## CoAl (space group No. 123), on the lattice of TaAl
PBE results
density of states N(E) averaged over approximately E$_{F}$ ± 0.2 eV: 1.831 states/eV per atom
mean carrier speed at the Fermi energy: 2.092 10⁵ m/s
spin polarization near the Fermi level: -69.60 %
largest single-site spin moment (m$_{max}$): 1.329 Bohr magnetons
intraband plasma frequency ω$_{p}$ (isotropic average): 5.081 eV
ab-plane unscreened plasma frequency: 4.754 eV

## YPb$_{3}$ (space group No. 221)
PBEsol results
longitudinal sound velocity v$_{l}$ (polycrystalline): 2.634 km s⁻¹
aggregate shear-wave velocity V$_{S}$: 1.099 km s⁻¹
Θ$_{D}$ (elastic): 122.2 K

## 4H-Au
PET-OMAD-S (machine-learned potential) results
single-crystal elastic constant C44: 17.99 GPa
ν$_{VRH}$: 0.436
longitudinal sound velocity v$_{l}$ (polycrystalline): 3.144 km s⁻¹
aggregate shear-wave velocity V$_{S}$: 1.061 km s⁻¹
Θ$_{D}$ (elastic): 139.9 K
lab value: Au (Fm-3m): transverse speed of sound 1.2 km/s (polycrystal, 295 K); Au (fcc, Fm-3m): Poisson's ratio 0.42 (as drawn), Debye temperature 165 K; Au (phase not stated): longitudinal speed of sound 3.24 km/s (hard drawn, isotropic)

## AgNCO (space group No. 160)
PBEsol results
electron effective mass: 0.70 mₑ